Computed values

Pt3PdGeSi3 (Pm), biaxial ε∥ = -1.5%, (100) plane
functional: PBE
cell parameter a: 5.780 Å
length of lattice vector b: 3.566 Å
c-axis lattice parameter: 6.008 Å
calculated density: 11.38 g/cc
mean nearest-neighbor separation: 2.462 Å
shortest Ge nearest-neighbour distance: 2.516 Å

MgMn8O13 (R-3)
functional: PBE+U
cell parameter a: 7.919 Å
c-axis lattice parameter: 13.74 Å

AgAl (P-6m2)
functional: PBE
cell parameter a: 2.967 Å
c-axis lattice parameter: 4.439 Å
calculated density: 6.619 g/cc
mean nearest-neighbor separation: 2.804 Å

La2AlLuO6 (Pm), biaxial ε∥ = +0.8%, (001) plane
functional: PBE
cell parameter a: 5.910 Å
length of lattice vector b: 3.888 Å
c-axis lattice parameter: 7.817 Å
calculated density: 5.688 g/cc
mean nearest-neighbor separation: 2.033 Å
shortest La nearest-neighbour distance: 2.333 Å

BaSrZr2O6 (Amm2)
functional: PBEsol
cell parameter a: 8.309 Å
length of lattice vector b: 5.877 Å
c-axis lattice parameter: 5.894 Å
calculated density: 5.808 g/cc
mean nearest-neighbor separation: 2.207 Å

Ba2PrCu3O7 (Pmmm)
functional: PBEsol
cell parameter a: 3.829 Å
length of lattice vector b: 3.915 Å
c-axis lattice parameter: 11.49 Å
calculated density: 6.923 g/cc
mean nearest-neighbor separation: 2.090 Å
experiment: a = 3.865, b = 3.931, c = 11.725 Å (diffraction, on the paper's own axes), density = 6.71 g/cm³

ScGa2BN4 (Pm)
functional: PBE
cell parameter a: 4.879 Å
length of lattice vector b: 3.131 Å
c-axis lattice parameter: 5.623 Å
calculated density: 4.856 g/cc
mean nearest-neighbor separation: 1.797 Å
conventional unit cell angle β: 90.06 °

Ni6MnO8 (R-3m), biaxial ε∥ = +1%, (0001) plane
functional: PBE
cell parameter a: 5.983 Å
c-axis lattice parameter: 14.19 Å
calculated density: 6.059 g/cc
mean nearest-neighbor separation: 2.011 Å
shortest Ni nearest-neighbour distance: 2.085 Å
maximum first-shell bond length around nickel: 2.105 Å

Cd7S5Se2 (I-4m2)
functional: PBEsol
cell parameter a: 4.180 Å
c-axis lattice parameter: 41.29 Å
calculated density: 5.088 g/cc
mean nearest-neighbor separation: 2.546 Å

Na2Au (I4/mcm)
functional: PBE
cell parameter a: 7.376 Å
c-axis lattice parameter: 5.684 Å
calculated density: 5.218 g/cc
mean nearest-neighbor separation: 3.000 Å
experiment: a = 7.417, c = 5.522 Å (CuAl2 type)

hexagonal BaVSe3
functional: PBE
cell parameter a: 7.012 Å
c-axis lattice parameter: 5.980 Å
calculated density: 5.546 g/cc
mean nearest-neighbor separation: 2.715 Å
shortest V nearest-neighbour distance: 2.517 Å
maximum first-shell bond length around vanadium: 2.517 Å
experiment: a = 6.999, c = 5.862 Å (295 K)

rhombohedral nickel subsulphide
functional: PBE
cell parameter a: 5.726 Å
c-axis lattice parameter: 7.135 Å
calculated density: 5.906 g/cc
mean nearest-neighbor separation: 2.255 Å
experiment: a = 5.747, c = 7.135 Å (diffraction), density = 5.82 g/cm³ (heazlewoodite)

Ga6AlAs3Sb4 (R3m)
functional: PBE
cell parameter a: 4.266 Å
c-axis lattice parameter: 73.04 Å
calculated density: 5.008 g/cc
mean nearest-neighbor separation: 2.563 Å

Sr3SnZr2O9 (Cmmm), at 12 GPa
functional: r²SCAN
cell parameter a: 5.702 Å
length of lattice vector b: 17.11 Å
c-axis lattice parameter: 4.048 Å
calculated density: 5.955 g/cc
mean nearest-neighbor separation: 2.172 Å
average distance from the Sr site to its first coordination shell: 2.833 Å

Mg4CdZnO6 (P2/m), at 8 GPa
functional: PBEsol
cell parameter a: 5.204 Å
length of lattice vector b: 2.997 Å
c-axis lattice parameter: 7.400 Å
calculated density: 5.339 g/cc
mean nearest-neighbor separation: 2.085 Å
shortest Zn nearest-neighbour distance: 2.152 Å

HfZrTi2O8 (P2)
functional: r²SCAN
cell parameter a: 4.721 Å
length of lattice vector b: 5.636 Å
c-axis lattice parameter: 5.094 Å
calculated density: 6.045 g/cc
mean nearest-neighbor separation: 1.959 Å
conventional unit cell angle β: 90.34 °

Bi2ZrWO8 (C2), biaxial ε∥ = -2.4%, (010) plane
functional: PBEsol
cell parameter a: 6.934 Å
length of lattice vector b: 11.49 Å
c-axis lattice parameter: 5.001 Å
calculated density: 8.796 g/cc
mean nearest-neighbor separation: 1.993 Å
shortest Zr nearest-neighbour distance: 1.988 Å

CrSSe (P3m1)
functional: rev-vdW-DF2
cell parameter a: 3.391 Å
c-axis lattice parameter: 22.00 Å
calculated density: 4.942 g/cc
mean nearest-neighbor separation: 2.395 Å
shortest Cr nearest-neighbour distance: 2.318 Å
maximum first-shell bond length around chromium: 2.504 Å

TaNb5As2P4 (Imm2), -0.5% biaxial strain in the (001) plane
functional: PBEsol
cell parameter a: 3.337 Å
length of lattice vector b: 3.341 Å
c-axis lattice parameter: 34.40 Å
calculated density: 7.961 g/cc
mean nearest-neighbor separation: 2.527 Å
shortest Nb nearest-neighbour distance: 2.508 Å

CsCl-type IrGa
functional: r²SCAN
cell parameter a: 3.029 Å
calculated density: 15.65 g/cc
mean nearest-neighbor separation: 2.623 Å
experiment: a = 3.004 Å (diffraction)

In2GaAs3 (Cm), Imm2 order
functional: PBE
cell parameter a: 7.410 Å
length of lattice vector b: 12.82 Å
c-axis lattice parameter: 4.263 Å
calculated density: 5.255 g/cc
mean nearest-neighbor separation: 2.557 Å

Ni4HfZrSi4 (Cmmm), uniaxially strained by +1% along [010]
functional: PBEsol
cell parameter a: 5.247 Å
length of lattice vector b: 9.709 Å
c-axis lattice parameter: 5.243 Å
calculated density: 7.670 g/cc
mean nearest-neighbor separation: 2.371 Å
shortest Zr nearest-neighbour distance: 2.864 Å

Cs3CoBr5 (I4/mcm), biaxial ε∥ = -2%, (001) plane
functional: PBE
cell parameter a: 9.695 Å
c-axis lattice parameter: 15.60 Å
calculated density: 3.884 g/cc
mean nearest-neighbor separation: 2.976 Å
shortest Co nearest-neighbour distance: 2.400 Å
maximum first-shell bond length around cobalt: 2.400 Å
experiment: unstrained Cs3CoBr5 (I4/mcm): a = 9.46, c = 15.04 Å (diffraction)

SnSSe, sheet
functional: PBE
cell parameter a: 3.779 Å
mean nearest-neighbor separation: 2.654 Å
vertical distance between the top and bottom atoms: 3.071 Å
shortest S nearest-neighbour distance: 2.624 Å
maximum first-shell bond length around sulfur: 2.624 Å

ordered inverse spinel dimagnesium titanate, biaxial ε∥ = -4.5%, (001) plane
functional: LDA
cell parameter a: 5.653 Å
c-axis lattice parameter: 8.726 Å
calculated density: 3.822 g/cc
mean nearest-neighbor separation: 1.907 Å
shortest O nearest-neighbour distance: 1.856 Å
maximum first-shell bond length around oxygen: 2.086 Å
experiment: unstrained Mg2TiO4 (tetragonal qandilite, P4122): a = 5.974, c = 8.414 Å (low-temperature form synthesized at 773 K); unstrained Mg2TiO4 (tetragonal, P4122): density = 3.52 g/cm³

Mg4CuO5 (I4/mmm)
functional: PBEsol
cell parameter a: 2.973 Å
c-axis lattice parameter: 21.03 Å
calculated density: 4.302 g/cc
mean nearest-neighbor separation: 2.091 Å

EuMnO2 (R-3m), biaxial ε∥ = +2%, (0001) plane
functional: PBE
remark: not the ground state
cell parameter a: 3.490 Å
c-axis lattice parameter: 15.78 Å
calculated density: 7.148 g/cc
mean nearest-neighbor separation: 2.374 Å
shortest O nearest-neighbour distance: 2.340 Å
maximum first-shell bond length around oxygen: 2.477 Å

In6GaAs7 (R3m)
functional: PBEsol
cell parameter a: 4.266 Å
c-axis lattice parameter: 73.17 Å
calculated density: 5.542 g/cc
mean nearest-neighbor separation: 2.595 Å

Co4FePt3 (I4/mmm), biaxial ε∥ = +3%, (001) plane
functional: PBEsol
cell parameter a: 5.407 Å
c-axis lattice parameter: 6.975 Å
calculated density: 14.28 g/cc
mean nearest-neighbor separation: 2.587 Å
shortest Fe nearest-neighbour distance: 2.587 Å
maximum first-shell bond length around iron: 2.703 Å

CoNiAl2 (P2/m)
functional: PBE
cell parameter a: 6.455 Å
length of lattice vector b: 2.852 Å
c-axis lattice parameter: 8.163 Å
calculated density: 6.004 g/cc
mean nearest-neighbor separation: 2.476 Å
conventional unit cell angle β: 108.7 °

ordered ZnS0.5Se0.5 (P3m1), biaxial ε∥ = +1.5%, (0001) plane
functional: r²SCAN
cell parameter a: 3.961 Å
c-axis lattice parameter: 6.356 Å
calculated density: 4.649 g/cc
mean nearest-neighbor separation: 2.378 Å
shortest Zn nearest-neighbour distance: 2.340 Å
maximum first-shell bond length around zinc: 2.462 Å

TaAl (C2/m)
functional: PBEsol
cell parameter a: 10.69 Å
length of lattice vector b: 2.815 Å
c-axis lattice parameter: 5.002 Å
calculated density: 10.38 g/cc
mean nearest-neighbor separation: 2.792 Å
conventional unit cell angle β: 117.9 °